First-principles data

Within DD-RSH-CAM, trigonal K2NaTa3O9 (P-3m1, no. 164) is found to have a computed electronic band gap of 4.35 eV.
Within DFT-PBEsol, trigonal MgLaNi2Ga2 (P-3m1, no. 164) (+2.4% equibiaxial strain in (0001)) is found to have a density of states within about 0.2 eV of the Fermi energy of 0.663 states/eV per atom and a mean in-plane normal stress in the tension-positive convention of 4.538 GPa.
Within DFT-PBEsol, tetragonal TiCuAl2 (P4/mmm, no. 123) is found to have a Debye characteristic temperature from elastic data of 530.9 K.
Within DFT-PBEsol, tetragonal UFeAs2 (P4/nmm, no. 129) (+2% [100] uniaxial strain) (remark: doubtful) is found to have a net magnetic moment μ of 0.09 μB/atom.
tetragonal AgCu2BiSe4 (I-42m, no. 121) was studied in DFT-PBEsol, where its computed electronic band gap equals 0.00 eV.
rhombohedral W2Zr3C5 (R-3m, no. 166) was studied in DFT-r2SCAN, where its density of states within about 0.2 eV of the Fermi energy equals 0.256 states/eV per atom.
Within r²SCAN+D3(BJ), rhombohedral Cu2VCl6 (R3, no. 146) is found to have a mean atomic volume of 21.0 Å3/atom.
Within DFT-PBEsol, B2 CoSi (+1% [111] uniaxial strain) is found to have a net magnetic moment μ of 0.24 μB/atom.
Within DFT-HSE06, ZnS (P63mc) (at 10 GPa) is found to have a computed electronic band gap of 3.91 eV. In the lab, ZnS (zincblende, F-43m) at ambient pressure shows a band gap of 3.66 eV (300 K, direct).
ilmenite-type ZnSnO3 (R-3) was studied in DFT-PBEsol, where its mean atomic volume equals 11.5 Å3/atom.
trigonal ZnO (P3m1, no. 156) (+1.2% equibiaxial strain in (0001)) was studied in DFT-r2SCAN, where its directional harmonic mean hole mass ⟨1/mh*⟩⁻¹ equals 0.577 m_0, its median energy of optical transitions equals 7.850 eV, its strain-induced change in total energy equals 2.496 meV/atom and its mean in-plane normal stress in the tension-positive convention equals 2.943 GPa. As measured, unstrained ZnO (P63mc) has a hole mass of 0.59 m_e (overall value).
tetragonal Sr3In2O6 (I4/mmm, no. 139) (+1.5% equibiaxial strain in (001)) was studied in DFT-r2SCAN, where its directional harmonic mean hole mass ⟨1/mh*⟩⁻¹ equals 0.884 m_0, its strain-induced change in total energy equals 5.018 meV/atom and its mean in-plane normal stress in the tension-positive convention equals 3.519 GPa.
Ca2AlGaN2 (Ima2) was studied in PET-MAD-S 1.6 (machine-learned potential), where its aggregate shear-wave velocity VS equals 3.816 km/s and its Debye characteristic temperature from elastic data equals 500.4 K.
Within SCAN+rVV10, monoclinic C10F4N4S4 (P2_1/c, no. 14) (using the C10H4N4S4 cell parameters) is found to have a computed minimum direct band gap of 1.564 eV.
antifluorite K2OsBr6 (+2% [111] uniaxial strain) was studied in DFT-r2SCAN, where its mean atomic volume equals 31.1 Å3/atom. Measurements on unstrained K2OsBr6 (Fm-3m) find a volume of 30.35 Å³/atom (diffraction).
Within DFT-r2SCAN, Sc2CrIr9 (P4/mmm) is found to have a formation energy from the elements of -0.52 eV per atom.
tetragonal Sr2Ag2MnO2Se2 (I4/mmm, no. 139) was studied in SOGGA11, where its mean atomic volume equals 19.3 Å3/atom.
Within PET-OMat-S (machine-learned potential), tetragonal Ti2HfZrRh12 (I4/mmm, no. 139) is found to have a lowest zone-center optical phonon frequency (negative if imaginary) of 100.3 cm^-1.
Within SevenNet-0 (machine-learned potential), monoclinic Rb2CaZn2S4 (C2/m, no. 12) (remark: without LO-TO splitting) is found to have a highest Γ-point phonon frequency of 283 cm^-1.
rhombohedral La2Fe17 (R-3m, no. 166) (-2% equibiaxial strain in (0001)) was studied in DFT-r2SCAN, where its net magnetic moment μ equals 2.18 μB/atom.
β-Zr (Im-3m) was studied in LAK, where its density of states within about 0.2 eV of the Fermi energy equals 1.786 states/eV per atom and its ⟨vF⟩ equals 4.107 10⁵ m/s.
rhombohedral BaIn2SnO6 (R-3, no. 148) was studied in DFT-PBEsol, where its polycrystalline shear modulus in the Voigt-Reuss-Hill approximation equals 42.24 GPa, its modulus of elasticity (Hill average) equals 109.5 GPa, its elastic constant C11 equals 206.8 GPa, its elastic constant C12 equals 77.31 GPa and its elastic constant C13 equals 38.59 GPa.
Within DFT-r2SCAN, hexagonal GdIn2 (P6/mmm, no. 191) is found to have a formation energy from the elements of -0.52 eV per atom.
Within DFT-r2SCAN, rhombohedral AuTaH6 (R-3m, no. 166) is found to have a mass density of 11.43 g/cm^3, an average nearest-neighbor distance of 1.756 angstrom, a lattice parameter a of 3.708 angstrom, a cell parameter along the c axis of 14.05 angstrom and an average distance from the H site to its first coordination shell of 1.687 angstrom.